{"formula": "NaAg3TiS4", "sg": "P-43m", "xc": "r²SCANh", "calculated least direct gap [eV]": 2.77, "density [g/cm³]": 3.96, "energy above competing phases [meV/atom]": -18}
{"formula": "spinel MnFe2O4", "xc": "r²SCAN+U+rVV10", "calculated least direct gap [eV]": 0.99}
{"formula": "Hg2P2Se6", "sg": "C2/c", "xc": "HSE06+D3", "calculated least direct gap [eV]": 1.94, "density [g/cm³]": 6.37, "energy above competing phases [meV/atom]": -36, "observed": "density = 6.15 g/cm³ (monoclinic, calculated from X-ray cell)"}
{"formula": "Cr4Se3S", "sg": "P2", "xc": "HSE06", "calculated least direct gap [eV]": 1.78}
{"formula": "AgInS2", "sg": "Pna21", "xc": "HSE06", "calculated least direct gap [eV]": 1.61, "observed": "band gap = 1.98 eV (300 K, polarized electroreflectance)"}
{"formula": "GaTaO4", "sg": "P21212", "xc": "HSE06", "calculated least direct gap [eV]": 4.59}
{"formula": "CaGeN2", "sg": "Pna21", "xc": "HSE06", "calculated least direct gap [eV]": 4.24}
{"formula": "CrAs2O7", "sg": "P21", "xc": "r2SCAN", "calculated least direct gap [eV]": 0.72}
{"formula": "calcite-type AlBO3", "sg": "R-3c", "xc": "HSE06", "calculated least direct gap [eV]": 8.06}
{"formula": "KLi2NbO4", "sg": "P3121", "xc": "r²SCANh", "calculated least direct gap [eV]": 6.08, "density [g/cm³]": 3.23, "energy above competing phases [meV/atom]": 30}
{"formula": "CsAc5Bi4S2", "sg": "P-3m1", "xc": "HSE06", "calculated least direct gap [eV]": 0.83}
{"formula": "La2CI2", "sg": "R-3m", "xc": "HSE06", "calculated least direct gap [eV]": 0.97}
{"formula": "PbTa2O6", "sg": "P4/mmm", "xc": "HSE06", "calculated least direct gap [eV]": 2.90}
{"formula": "Cs2C2O5", "sg": "P21", "xc": "r2SCAN", "calculated least direct gap [eV]": 5.59}
{"formula": "Cd3PCl3", "sg": "P-3m1", "xc": "PBE", "calculated least direct gap [eV]": 1.98}
{"formula": "LiAuO2", "sg": "I4122", "xc": "PBE", "calculated least direct gap [eV]": 1.57}
{"formula": "double perovskite Cs2KInF6", "xc": "HSE06", "calculated least direct gap [eV]": 7.91, "density [g/cm³]": 4.34, "energy above competing phases [meV/atom]": -26}
{"formula": "Ba2AcBiO6", "sg": "Pc", "xc": "HSE06", "calculated least direct gap [eV]": 3.84}
{"formula": "AlB3O6", "sg": "P63mc", "xc": "HSE06", "calculated least direct gap [eV]": 9.18}
{"formula": "olivine LiMnPO4", "xc": "HSE06", "calculated least direct gap [eV]": 5.54, "density [g/cm³]": 3.45, "observed": "density = 3.34 g/cm³ (lithiophilite, printed as specific gravity)"}
{"formula": "CsGaSnTe4", "sg": "C2/c", "xc": "r²SCAN+rVV10", "calculated least direct gap [eV]": 0.61}
{"formula": "NbO2I", "sg": "Ama2", "xc": "HSE06", "calculated least direct gap [eV]": 1.94}
{"formula": "Mg3CdS4", "sg": "P63mc", "xc": "HSE06", "calculated least direct gap [eV]": 3.83, "density [g/cm³]": 2.79, "energy above competing phases [meV/atom]": 10}
{"formula": "Ba3(AsO4)2", "sg": "R-3m", "xc": "r2SCAN", "calculated least direct gap [eV]": 5.38}